## SiC4 in R3m
GFN1-xTB (tight binding) results
mean atomic volume: 8 Å3/atom

## ordered WSe1.5Te0.5 in C2/m
optB88-vdW results
mean atomic volume: 23 Å3/atom

## ordered Mg0.5Zn0.5Te in P3m1, +2% biaxial strain in the (0001) plane
PET-OMat-S (machine-learned potential) results
mean atomic volume: 33 Å3/atom

## BN in P-6m2, +3% biaxial strain in the (0001) plane
LDA results
mean atomic volume: 9 Å3/atom
lab value: unstrained BN (F-43m): volume = 5.91 Å³/atom (diffraction)

## Ca2OCl2 in Cmmm
LDA results
mean atomic volume: 19 Å3/atom

## CrHfN2 in P4/mmm
SevenNet-l3i5 (machine-learned potential) results
mean atomic volume: 11 Å3/atom

## Co4NbZrSi4 in C2/m
PBEsol results
mean atomic volume: 13 Å3/atom

## K2TaNbO6 in Fm-3m
PBEsol results
mean atomic volume: 13 Å3/atom

## PdAg3 in Pnnm
PBE results
mean atomic volume: 17 Å3/atom

## InGaO3 in P63/mmc, +0.8% biaxial strain in the (0001) plane
PET-MAD-S 1.6 (machine-learned potential) results
mean atomic volume: 12 Å3/atom
lab value: unstrained InGaO3 (P63/mmc): volume = 11.42 Å³/atom (diffraction)

## ordered Sn0.25Si0.25Ge0.5 in P2
PBE results
mean atomic volume: 21 Å3/atom

## Fe in Im-3m, spins alternating (001) planes
LDA results
mean atomic volume: 10 Å3/atom
lab value: Fe (Im-3m): volume = 11.64 Å³/atom (10 K, diffraction)

## D023 zirconium trialuminide in I4/mmm, at 15 GPa
PET-OMat-S (machine-learned potential) results
mean atomic volume: 15 Å3/atom
lab value: ZrAl3 (I4/mmm) at ambient pressure: volume = 17.28 Å³/atom (diffraction)

## CaGeH4 in P-6m2
PET-MAD-S 1.6 (machine-learned potential) results
remark: doubtful: it relaxed to a cell whose proportions differ from the given one's by over 8%
mean atomic volume: 10 Å3/atom

## wurtzite cadmium oxide
PBE+SOC results
mean atomic volume: 17 Å3/atom
lab value: CdO (Fm-3m): volume = 12.94 Å³/atom (diffraction)

## CuPbF6 in P-1
PBEsol results
mean atomic volume: 15 Å3/atom

## WReS4 in P-6m2
rev-vdW-DF2 results
mean atomic volume: 18 Å3/atom

## strontium bromide iodide in P4/nmm, at 1.5 GPa
PBE+D3(BJ) results
mean atomic volume: 36 Å3/atom

## corundum-type gallium oxide
PET-OMAD-S (machine-learned potential) results
mean atomic volume: 10 Å3/atom
lab value: Ga2O3 (C2/m): volume = 10.44 Å³/atom (273 K, diffraction)

## silver in Fm-3m
PBE results
mean atomic volume: 18 Å3/atom
lab value: volume = 16.87 Å³/atom (diffraction)

## MnCoP in Pnma
PET-OMat-S (machine-learned potential) results
mean atomic volume: 11 Å3/atom
lab value: volume = 11.68 Å³/atom (diffraction)

## Cs4SnS4 in P-43m
PET-OMat-S (machine-learned potential) results
mean atomic volume: 40 Å3/atom

## NiAl2 in Fm-3m
SevenNet-0 (machine-learned potential) results
mean atomic volume: 15 Å3/atom

## MnFeTe2 in P-3m1, +1% biaxial strain in the (0001) plane
PBEsol results
mean atomic volume: 19 Å3/atom